First-principles data

[DFT (r2SCAN)] Mg-Rh-Pd-Pb compound Mg5RhPd5Pb (Cmmm): cell volume per atom = 16.2 Å³/atom
[r2SCAN+rVV10] AcNbO4 (actinium niobium oxide) (Cmc2_1): ΔH_f = -3.46 eV/atom
[hybrid DFT (HSE06)] Cu2ZnGeSe2S2 (Pmn21): calculated E_g (direct) = 1.45 eV [experiment: Cu2ZnGeSe2S2 (alloy, I-4): band gap = 1.69 eV (film, external quantum efficiency edge)]
[hybrid DFT (HSE06)] AlN (F-43m): calculated band gap E_g = 4.56 eV [experiment: band gap = 5.34 eV (zincblende)]
[RPBE] tetragonal Mn3Ge, (112) surface plane, slab: large: H adsorption energy (RPBE) = -0.71 eV, N adsorption energy (RPBE) = -0.69 eV, difference in energy of adsorption (H minus N) at the GGA-RPBE level = -0.03 eV
[DFT (r2SCAN)] B7C4N7 (Cc): calculated band gap E_g = 1.46 eV
[DFT (r2SCAN)] KSrPO4 (Pnma): bulk modulus K = 69 GPa [experiment: bulk modulus = 60 GPa (orthorhombic, high-pressure powder XRD)]
[DFT (r2SCAN)] Ac6WO12 (actinium tungsten oxide) (R-3): bulk modulus K = 118 GPa
[r2SCAN+D4] Bi3O2S2I (I4mm): total magnetic moment per atom = 0.00 μ_B/atom
[DFT (r2SCAN)] La24Cu21Sb32 (lanthanum copper antimonide) (R3), (0001) surface plane (remark: perhaps lowered by a distortion): E_surf = 1.00 J/m2
[PBE0] Cs9K3B24O40Br4 (R3m): ΔH_f = -2.42 eV/atom
[DFT (r2SCAN)] RbAl6Si2F27 (P6_3/mmc): total magnetic moment per atom = 0.00 μ_B/atom
[r2SCAN+rVV10] KGaSe2 (potassium gallium selenide) (C2/c), (110) surface plane: E_surf = 0.42 J/m2
[DFT (r2SCAN)] Zr7Sn16TcO47F (Cm): cell volume per atom = 12.2 Å³/atom
[hybrid DFT (HSE06)] Gd2Ge2O7 (P4_12_12) (remark: the magnetic order is undecided): total magnetic moment per atom = 0.00 μ_B/atom
[hybrid DFT (HSE06)] GaAsO4 (Pnma): total magnetic moment per atom = 0.00 μ_B/atom
[DFT (r2SCAN)] Ag2WS4 (I-42m): total magnetic moment per atom = 0.00 μ_B/atom
[DFT (r2SCAN)] RbAlO2 (Fd-3m), (331) surface: E_surf = 1.20 J/m2
[hybrid DFT (HSE06)] Ti3WSb2O12 (R-3c): calculated E_g (direct) = 4.06 eV, density = 4.76 g/cm3
[DFT (r2SCAN)] LiMgPt2Ru3IrO16 (Imm2): density = 7.71 g/cm3, cohesive energy = 4.72 eV/atom
[a fit to the RPA's screening (on r2SCAN's bands)] GeSiB5 (Cm): inverse screening length = 1.36 Å⁻¹
[DFT (r2SCAN)] Gd12Al16Hf3O48 (gadolinium aluminum hafnium oxide) (R-3) (remark: the magnetic order is undecided): total magnetic moment per atom = 0.00 μ_B/atom
[DFT (r2SCAN)] WOs2C2 (tungsten osmium carbide) (P6_3/mmc), (0001) surface plane: E_surf = 3.39 J/m2
[hybrid DFT (HSE06)] LiYO2 (lithium yttrium oxide) (P6_3/mmc): total magnetic moment per atom = 0.00 μ_B/atom
[HSE06 with spin-orbit coupling] Li7BiS2 (lithium bismuth sulfide) (Pnma): offset of the lowest direct bandgap above the fundamental bandgap (HSE06 hybrid functional with spin–orbit interaction) = 0.18 eV, HSE06 band gap reduction due to spin-orbit coupling = 0.42 eV
[DFT (r2SCAN)] GaZr4N3 (P63/mmc): total magnetic moment per atom = 0.00 μ_B/atom
[DFT (r2SCAN)] Pd-Bi compound Pd3Bi (Pmma): bulk modulus K = 138 GPa
[DFT (r2SCAN)] AgBiF4 (silver bismuth fluoride) (P4/mmm), (112) surface plane: E_surf = 0.39 J/m2
[r2SCAN+rVV10] KCaSb (potassium calcium antimonide) (P4/nmm): total magnetic moment per atom = 0.00 μ_B/atom
[HSE06 with spin-orbit coupling] Sr4Bi2O (strontium bismuth oxide) (P2_1/c): offset of the lowest direct bandgap above the fundamental bandgap (HSE06 hybrid functional with spin–orbit interaction) = 0.00 eV, HSE06 band gap reduction due to spin-orbit coupling = 0.44 eV
[DFT (r2SCAN)] CaLa3Hf2Ru2O12 (P1), (-112) surface plane: E_surf = 1.37 J/m2
[r2SCAN+rVV10] CsRbNi15In13Sb4 (R3m): weighted surface energy γ̄ (Wulff shape) = 0.32 J/m2, Wulff area ratio A_{hkl}/A_total for the dominant form = 81 %, particle flatness (Wulff model) = 7.82, elongation of the crystal's equilibrium form = 1, Wadell sphericity of the Wulff polyhedron = 0.50, 5 nm particle formation energy = -0.155 eV/atom